Simulation summary

At the LDA level, the (001) surface of LiBeAs (P4/nmm, tetragonal) (18.2 Å film) shows an ionization potential (IP) of 3.37 eV.
At the GGA-PBEsol level, the (010) surface of TiO2 (Pnma) (3.7 Å film) shows a conduction band minimum below the vacuum level of 4.29 eV. Experimentally, TiO2 (phase not stated) has an electron affinity of 4.2 eV (approximate, solar cell photoanode).
At the PBE+D3(BJ) level, the neutral point defect Li_i in WNbS2Se2 (P3m1, trigonal) (24-atom cell) (remark: doubtful) shows a density of states N(E) averaged over approximately E_F ± 0.4 eV of 0.301 states/eV per atom.
At the HSE06@PBE level, alpha-CsPbCl3 shows a calculated energy band gap of 2.53 eV.
At the MACE-MPA-0+D3(BJ) (machine-learned potential) level, the point defect Al_Sn in 1T-SnS2 (under -1.6% of biaxial strain in the (0001) plane, 1 in 18) shows an energy of substitution of -1.15 eV.
According to MACE-MPA-0 (machine-learned potential), a neutral Zn vacancy in MgZnO2 (P3m1) (36-atom cell, from the pure elements) has a defect formation enthalpy ΔH_f of 4.13 eV.
At the HSE level, a two-dimensional crystal of BP (P63/mmc, hexagonal) (3 layers) shows a conduction band minimum below the vacuum level of 4.94 eV.
At the r²SCAN level, the point defect Ta_Ti (site 3 of 3) in ZrTi3O8 (Pm, monoclinic) (1 in 6) (remark: doubtful) shows a unit-cell edge length c of 9.124 Å.
According to GGA-PBEsol, the (110) surface of CsSrCl3 (Cmcm) (8.3 Å film) has a specific surface energy of 0.27 J m-2.
According to r²SCAN, SiGe (I-4m2, tetragonal) has a lattice parameter a of 3.927 Å and a unit-cell edge length c of 16.62 Å.
According to LDA, a two-dimensional crystal of β-GaSe (3 layers) has a cleavage energy E_cl of 0.17 J m-2.
At the LDA level, CaMnSi (P4/nmm, tetragonal) shows a density of states N(E) averaged over approximately E_F ± 0.2 eV of 0.696 states/eV per atom, a degree of spin polarisation around E_F of -27.72 % and a highest spin moment of any atom of 2.358 Bohr magnetons. As measured, it has an ordered moment of 3.27 μB (powder, for Mn, neutron diffraction).
At the GGA-PBEsol level, the (110) surface of Fe2PtCo (Pmmm) (4.2 Å film) shows a specific surface energy of 2.12 J m-2.
According to r²SCAN, the point defect Sb_Se in Pb2SeTe (P-1, triclinic) (1 in 8) (remark: doubtful: the cells may differ in a second way, such as a distortion that only some of them made, so their differences needn't come from the stated change) has a lattice parameter a of 4.529 Å, a b-axis lattice constant of 7.799 Å, a unit-cell edge length c of 7.805 Å and a relative variation of the volume per atom of 1.014 %.
At the GGA-PBE level, the (100) surface of ScInN2 (C2/m, monoclinic) (13.6 Å film) shows a calculated energy band gap of 1.63 eV.
According to PET-OMat-S (machine-learned potential), In substituting for Ge (site 2 of 6) in Ge3Si (P3m1) (1 in 24) has an energy of substitution of 0.94 eV.